Computed values

compound	symmetry	case	theory	remark	result	observed
triclinic Sm(NH₂SO₃)₃·H₂O	P-1	-	r2SCAN+rVV10	-	occupation n_5d per Sm atom 1.2; mean energy of the filled samarium 5d states measured from the valence band edge -4.51 eV; occupation n_2p per N atom 4.3; mean energy of the filled nitrogen 2p states measured from the valence band edge -4.11 eV; occupation n_1s per H atom 0.4; mean energy of the filled hydrogen 1s states measured from the valence band edge -6.67 eV	-
cubic Cu₅Sr	F-43m	-	DFT-r2SCAN	-	real part of the dielectric function at 633 nm -5.6; optical dielectric constant (imaginary part, 633 nm) 13	-
C10H4Cl5NO2S	P-1	-	r2SCAN+rVV10	-	m_e* 12.00 m0	-
tetragonal Ga₂ZnPdCa	I-4m2	-	DFT-r2SCAN	-	interband part of Im ε(ω) at a photon energy of 0.5 eV 67; interband part of Im ε(ω) at a photon energy of 0.75 eV 31; interband part of Im ε(ω) at a photon energy of 1 eV 25; interband part of Im ε(ω) at a photon energy of 1.25 eV 15; interband part of Im ε(ω) at a photon energy of 1.5 eV 13; interband part of Im ε(ω) at a photon energy of 2 eV 10	-
orthorhombic Sn₃SbF₉	Pbcm	-	DFT-r2SCAN	-	occupation n_5s per Sn atom 1.7; mean energy of the filled tin 5s states measured from the valence band edge -3.01 eV; occupation n_5p per Sn atom 0.9; mean energy of the filled tin 5p states measured from the valence band edge -3.25 eV; occupation n_5s per Sb atom 1.6; mean energy of the filled antimony 5s states measured from the valence band edge -5.83 eV	-
triclinic C₂₀H₂₀N₄O₆S₂	P-1	-	r2SCAN+rVV10	-	shortest H–N distance 1.02 Å; shortest C–H distance 1.08 Å; shortest C–N distance 1.33 Å; distance between nearest carbon atoms 1.36 Å; shortest O–S distance 1.46 Å	-
tetragonal Ni₂EuP₂	I4/mmm	-	DFT-r2SCAN	-	bulk modulus B 115 GPa	bulk modulus 147.9 GPa (high-pressure powder XRD)
NaPb2LaI8	P2/m	-	r2SCAN+rVV10	-	enthalpy of formation -1.15 eV/atom	-
hexagonal Bi₂Zn₂Ba₂O	P6₃/mmc	-	r2SCAN+rVV10	-	V_zz(Zn) -2.99 ×10²¹ V/m²; EFG asymmetry parameter η at the Zn site 0.00; Zn quadrupolar coupling constant C_Q (absolute value) 8.83 MHz; highest zero-field quadrupole resonance frequency of the Zn nuclei 2.65 MHz; V_zz(Bi) -43.3 ×10²¹ V/m²; EFG asymmetry parameter η at the Bi site 0.00	-
U2N3	Ia-3	-	DFT-r2SCAN	-	interband part of Im ε(ω) at a photon energy of 3 eV 6.9; interband part of Im ε(ω) at a photon energy of 5 eV 7.5	-
RhSbSe	Pmn21	-	DFT-r2SCAN	-	450 nm reflectance 51 %; 550 nm reflectance 49 %; 633 nm reflectance 49 %; 650 nm reflectance 49 %	-
rhombohedral ScBaTe₂	R-3m	-	r2SCAN+rVV10	metallic, and in good metals electrons carry most of the heat	bulk/shear modulus ratio 1.77; longitudinal acoustic velocity 3.90 km s⁻¹; transverse elastic wave velocity v_t 2.21 km s⁻¹; average sound velocity 2.46 km s⁻¹; θ_D 230 K; κ_L,min 0.46 W/m·K	-
TlIn2I3	P21/m	-	r2SCAN+rVV10	-	energy above the convex hull 3 meV per atom; E_coh per atom 2.59 eV/atom; crystal density 6.11 g/cm3; formation enthalpy with spin-orbit coupling -0.548 eV/atom	-
Tm4Zr3O12	P-1	-	DFT-r2SCAN	-	effective hole mass along a direction 16° from the a axis 1.8 m0; hole mass 16° off the ab-plane normal 3.5 m0; m_h* (16° from b) 6.5 m0	-
Y2CoInC	P4/mmm	-	DFT-r2SCAN	-	average Bader volume per Y atom 16.0 Å^3; average Bader volume per Co atom 17.2 Å^3; average Bader volume per In atom 33.1 Å^3; average Bader volume per C atom 14.8 Å^3	-
trigonal RhMgNaF₆	P-31c	-	r2SCAN shifted to the HSE06 gap	-	long-wavelength index of refraction 1.51; ε_inf 2.29; index of refraction at 589 nm 1.53; long-wavelength refractive-index anisotropy 0.045; birefringence at 589 nm 0.048; Abbe number (ν_d) 56	-
monoclinic SnFeZnLaO₆	Pc	Sn-119 Moessbauer spectrometry	DFT-r2SCAN	-	isomer shift (IS) at the Sn site relative to CaSnO₃ or SnO₂ 0.20 mm/s; QS(Sn) 0.43 mm/s; V_zz(Sn) -5.17 ×10²¹ V/m²; EFG asymmetry parameter η at the Sn site 0.26	-
TlCdBr3	Pnma	-	r2SCAN+rVV10	-	average Bader volume per Tl atom 30.1 Å^3; average Bader volume per Cd atom 17.0 Å^3; average Bader volume per Br atom 33.4 Å^3	-
Ti2Pt3Si4	Cmce	-	DFT-r2SCAN	-	interband part of Im ε(ω) at a photon energy of 3 eV 15; interband part of Im ε(ω) at a photon energy of 5 eV 11	-
orthorhombic Ag₂OF	Imma	-	DFT-HSE06	-	size of the largest magnetic moment inside any silver atomic sphere 0.41 μ_B; size of the largest magnetic moment inside any oxygen atomic sphere 0.22 μ_B	-
BaPdAsO6	P312	-	DFT-r2SCAN	-	occupation n_4p per As atom 1.1; barycentre of the filled part of the As 4p band referenced to the Fermi energy -5.22 eV; occupation n_2p per O atom 4.9; barycentre of the filled part of the O 2p band referenced to the Fermi energy -2.66 eV	-
rhombohedral Sc₇PtBr₁₂	R-3	-	r2SCAN+rVV10	-	effective density of states at the valence band edge at 300 K 1.9e+20 cm^-3; splitting between the top valence band and the next same-spin band 0.24 eV; energy offset to the valence-band maximum of the other spin channel 0.32 eV	-
monoclinic AlZn₃Mg	P2₁/m	-	DFT-r2SCAN	-	mean Bader effective charge Q_B of Mg 1.55 e; mean Bader effective charge Q_B of Zn -0.71 e; mean Bader effective charge Q_B of Al 0.58 e	-
hexagonal Ga₃Rh₂NiSc₃	P-62m	-	DFT-r2SCAN	-	occupation n_3d per Sc atom 1.8; barycentre of the filled part of the Sc 3d band referenced to the Fermi energy -2.26 eV; occupation n_3d per Ni atom 8.9; barycentre of the filled part of the Ni 3d band referenced to the Fermi energy -2.03 eV; occupation n_4d per Rh atom 8.4; barycentre of the filled part of the Rh 4d band referenced to the Fermi energy -2.70 eV	-
tetragonal PdNiLaSi₂	I-4m2	-	DFT-r2SCAN	-	unscreened free-carrier plasma energy ħω_p 4.82 eV; smallest principal Drude plasma energy ħω_p 4.30 eV; lowest plasmon energy 14.62 eV; total solar absorptance of an opaque surface 44 %; luminous transmittance T_lum for a 10 nm thin film 38 %; width of the hyperbolic region 0.00 eV	-
orthorhombic HfSi₂	Fddd	-	DFT-r2SCAN	-	bulk modulus B 141 GPa	-
β-MnNa₂P₂O₇	-	-	r2SCAN+U	-	effective hole mass along a direction 7° from the a axis 46 m0	-
orthorhombic InRu₂Y₆	Immm	-	DFT-r2SCAN	-	450 nm reflectance 56 %; 550 nm reflectance 56 %; 633 nm reflectance 54 %; 650 nm reflectance 54 %	-
orthorhombic AgCu₂Pd₂Y	Imm2	-	DFT-r2SCAN	-	occupation n_4d per Y atom 2.1; barycentre of the filled part of the Y 4d band referenced to the Fermi energy -2.90 eV; occupation n_4d per Pd atom 9.4; barycentre of the filled part of the Pd 4d band referenced to the Fermi energy -3.20 eV; occupation n_3d per Cu atom 9.7; barycentre of the filled part of the Cu 3d band referenced to the Fermi energy -2.93 eV	-
Pt2GaCrO8	Cmmm	-	DFT-r2SCAN	-	450 nm reflectance 27 %; 550 nm reflectance 23 %; 633 nm reflectance 21 %; 650 nm reflectance 21 %	-
monoclinic Ac₂LiSbS₆	P2₁/c	-	DFT-r2SCAN	-	mean Bader effective charge Q_B of Li 0.90 e; mean Bader effective charge Q_B of Ac 2.13 e; mean Bader effective charge Q_B of Sb 1.76 e; mean Bader effective charge Q_B of S -1.15 e	-
CaAu2Ga6	P4/mmm	-	DFT-r2SCAN	-	unscreened free-carrier plasma energy ħω_p 7.45 eV; smallest principal Drude plasma energy ħω_p 4.63 eV; lowest plasmon energy 13.09 eV; quasi-static Q_LSPR (−ε_1/ε_2) at 633 nm 0.98; total solar absorptance of an opaque surface 18 %; luminous transmittance T_lum for a 10 nm thin film 12 %	-